Compound & Symmetry & Method & Remark & Result & lab value \\
\hline
high-temperature hexagonal BaAl2O4 & - & HSE & - & theoretical smallest direct gap 5.77 eV & BaAl2O4 (P63): optical gap 6.5 eV (roughly, at 10 K, by ultraviolet excitation spectroscopy, on a powder) \\
Mn2Ni3Ge & No. 123 & r²SCAN & - & net magnetic moment μ 1.6 μ_B/atom & - \\
Mn6Co4Ga2Al3 & No. 139 & r²SCAN & - & crystal density 6.91 g cm⁻³; E_coh 3.91 eV per atom; density of states at the Fermi level 0.36 per eV per atom & - \\
YZnPO & No. 166 & r²SCAN & - & atomic volume 17 Å^3/atom & - \\
Cu2Ni5O8 & No. 71 & r²SCAN & - & site magnetic moment (max.) 1.58 μ_B; abs(P(E_F)) 85 %; lowest energy among non-FM spin configurations, referenced to FM -142 meV per magnetic atom & - \\
Mn7NiSn & No. 156 & r²SCAN & - & heat of formation -0.1 eV per atom & - \\
L21 Ni2MnSb & - & r²SCAN & - & heat of formation -0.2 eV per atom & - \\
KCuCoS2 & No. 119 & r²SCAN & the magnetic order is undecided & site magnetic moment (max.) 2.16 μ_B; magnetisation μ_0M 0.00 T & - \\